Computed values

crystal	space group	system	experiment	method	remark	result
Cs2RbMnO4	Imm2	spins up-up-down	-	PBEsol+U	-	largest local spin magnetic moment μ_spin 1.918 Bohr magnetons; energy difference ΔE with respect to the FM-initialised solution 0.737 meV per Mn atom
α-Fe2O3	-	2.5 GPa	Fe2O3 (α, corundum, R-3c) at ambient pressure: ordered moment 5 μB (for Fe)	HSE12s	doubtful: the result may owe much to the strain of another method's geometry	largest local spin magnetic moment μ_spin 1.033 Bohr magnetons
Ag2MnSeO6	R3, no. 146	up-up-down magnetic order	-	HSE06	-	largest local spin magnetic moment μ_spin 2.942 Bohr magnetons; energy difference ΔE with respect to the FM-initialised solution 0.637 meV per Mn atom
rubidium chromium sulfide (RbCr5S8)	C2/m, no. 12	-	-	r2SCAN	-	largest local spin magnetic moment μ_spin 3.080 Bohr magnetons
NaAgMnTe2	Cm	at 1.5 GPa	-	LDA	-	largest local spin magnetic moment μ_spin 4.344 Bohr magnetons
lanthanum iron oxide (LaFeO3)	R-3c, no. 167	90° magnetic spiral	LaFeO3 (orthorhombic perovskite, Pnma): ordered moment 4.6 μB (for Fe)	PBEsol+U	-	largest local spin magnetic moment μ_spin 3.873 Bohr magnetons
lithium lutetium iron oxide (LiLu2FeO6)	R-3, no. 148	ferromagnetic alignment	-	PBEsol	-	largest local spin magnetic moment μ_spin 2.300 Bohr magnetons
titanium hafnium vanadium oxide (TiHf2VO8)	C222, no. 21	+2% biaxial (100) strain at constant perpendicular cell length	-	HSE06	-	largest local spin magnetic moment μ_spin 0.891 Bohr magnetons
intermetallic MgMnCoPt	F-43m, no. 216	-	-	PBEsol	-	largest local spin magnetic moment μ_spin 3.137 Bohr magnetons
barium titanium aluminum oxide (BaTi2AlO6)	Cm, no. 8	+1% strain applied along the [001] axis	-	HSE06	-	largest local spin magnetic moment μ_spin 0.882 Bohr magnetons
calcium nickel fluoride (CaNiF5)	Immm, no. 71	-	-	CAM-B3LYP	-	largest local spin magnetic moment μ_spin 0.827 Bohr magnetons
lead iron niobium oxide (Pb2FeNbO6)	Fm-3m, no. 225	+1.6% strain applied along the [110] axis	unstrained PbFe0.5Nb0.5O3 (alloy, rhombohedral perovskite, R3): ordered moment 2.55 μB (polycrystal, for Fe, 4.2 K, neutron diffraction)	HSE06	not the ground state	largest local spin magnetic moment μ_spin 4.244 Bohr magnetons; E_strain 2.047 meV/atom; longitudinal stress in uniaxial tension (+) or compression (−) 3.445 GPa